According to BLYP, cubic strontium titanium oxide (space group Pm-3m) has a calculated direct band gap of 2.176 eV. As measured, it has a smallest direct gap of 3.77 eV (cubic perovskite, single crystal, 300 K, spectroscopic ellipsometry). According to DFT-PBE, fcc Fe (space group Fm-3m) (remark: not the ground state) has a theoretical density of 8.801 g/cm3, an average distance from each atom to its closest neighbor of 2.461 Å, a lattice parameter a of 3.480 Å and a Fe-site bond length averaged over the 12 nearest neighbours of 2.461 Å. Experimentally, Fe (Fm-3m) has a density of 7.65 g/cm³ (γ, fcc, high-temperature phase) and a = 3.63 Å (γ, fcc). At the DFT-PBE level, HfNbZrTiO8 (space group I-4) (ε_biax = +3.6% in the (001) plane) shows a magnetic moment of 0.0 μ_B/atom. At the PBE+D3(BJ) level, γ-GaSe (space group R3m) (-2% biaxial strain in the (0001) plane) (remark: without LO-TO splitting) shows a maximum zone-center phonon frequency (no LO-TO splitting) of 318 cm⁻¹. As measured, unstrained GaSe (γ, R3m) has a highest zone-centre phonon of 307.4 cm⁻¹ (single crystal, 298 K, A1 mode, Raman scattering). According to r2SCAN+rVV10, NbW2MoS8 (space group P3m1) (+1.6% biaxial strain parallel to (0001), zero out-of-plane strain) (remark: doubtful) has a mean density of states in a window of roughly ±0.4 eV centred on E_F of 0.183 states/eV per atom. At the DFT-PBE level, zinc blende table salt shows a V/N of 30 Å3/atom. When NaCl (Fm-3m) is measured, the volume is 22.43 Å³/atom (diffraction). At the DFT (r2SCAN) level, wurtzite BP (space group P63mc) (at 10 GPa) shows a V/N of 11 Å3/atom. Experimentally, BP (F-43m) at ambient pressure has a volume of 11.68 Å³/atom (diffraction). At the RPBE level, rock-salt ZrC (space group Fm-3m) (+4.5% uniaxial strain along [001]) shows a mean density of states in a window of roughly ±0.2 eV centred on E_F of 0.156 states/eV per atom, a mean magnitude of the group velocity on the Fermi surface of 5.544 10⁵ m/s, an energy difference ΔE with respect to the unstrained lattice of 28.80 meV atom⁻¹ and a uniaxial stress (+ tensile, − compressive) of 14.53 GPa.